{"formula": "SrEuTl4", "sg": "P-6m2", "case": "superlattice with 1/1 periodicity", "xc": "DFT (LDA)", "magnetic moment [Bohr magnetons per atom]": 1.2}
{"formula": "InGaSe2", "case": "sheet", "xc": "r²SCAN+D3(BJ)", "remark": "doubtful", "electron affinity [eV]": 4.3}
{"formula": "2H-BaMnO3", "sg": "P63/mmc", "experiment": "ordered moment 1.31 μB (for Mn, 1.7 K, neutron powder diffraction)", "xc": "TASK", "remark": "not the ground state", "maximum local spin moment [μB]": 3.056}
{"formula": "AgCuPdSn", "sg": "Pmn21", "xc": "MACE-MPA-0 (machine-learned potential)", "formation enthalpy [eV/atom]": -0.2}
{"formula": "In2SeS", "case": "nanosheet, bilayer, parallel stacking, Se over S", "xc": "PBE+D3(BJ)", "remark": "doubtful", "ionization energy [eV]": 6.2}
{"formula": "FeCoPtNi", "sg": "R3m", "xc": "EAM (force field)", "atomic volume [A^3/atom]": 12}
{"formula": "Ti2TaVMo2", "sg": "Pmma", "case": "superlattice with 2/2 periodicity", "xc": "DFT-PBE", "density of states N(E) averaged over approximately E_F ± 0.4 eV [states/eV per atom]": 0.887}
{"formula": "Hf3Ta3Ti2", "sg": "Pmma", "case": "2 + 2 superlattice", "xc": "DFT-PBE", "formation enthalpy [eV/atom]": 0.1}
{"formula": "Ti2Te2P", "case": "nanosheet", "xc": "DFT (LDA)", "work function Φ [eV]": 5.2}
{"formula": "zinc-blende GaP", "sg": "F-43m", "experiment": "volume 20.24 Å³/atom (diffraction)", "xc": "PET-OMAD-S (machine-learned potential)", "atomic volume [A^3/atom]": 20}
{"formula": "SnBiSbTe4", "case": "nanosheet, bilayer, parallel stacking, Te over Sb", "xc": "DFT-PBEsol", "remark": "doubtful", "ionization energy [eV]": 4.9}
{"formula": "HfTi", "sg": "P-6m2", "case": "3 + 3 superlattice", "xc": "DFT-PBEsol", "theoretical bandgap [eV]": 0.0}